First-principles data

Compound  Space group  expt.  Theory  Formation energy per atom [eV/atom]
wurtzite GaN  P63mc  formation enthalpy = -160 kJ/mol (298 K, thermochemical tables)  BEEF-vdW, with its ensemble's spread  -0.40
YAu2  I4/mmm  formation enthalpy = -253.8 kJ/mol (high-temperature direct synthesis calorimetry)  BEEF-vdW  -0.85
cubic double perovskite Ba2O6WZn  -  -  DFT-r2SCAN  -2.71
Bi2CdS4  C2/m  -  DFT-r2SCAN  -0.53
Mn3O4  I41/amd, no. 141  formation enthalpy = -2.0548 eV/atom (298 K)  r2SCAN+U  -2.06
Ba3Cr2O8  R-3m, no. 166  -  RPBE  -2.38
L21 Co2FeGe  -  formation enthalpy = -46 kJ/mol (give or take 0.022, at 298 K, by direct synthesis calorimetry)  BEEF-vdW  -0.15
Ge3Sc5  P63/mcm, no. 193  -  BEEF-vdW  -0.81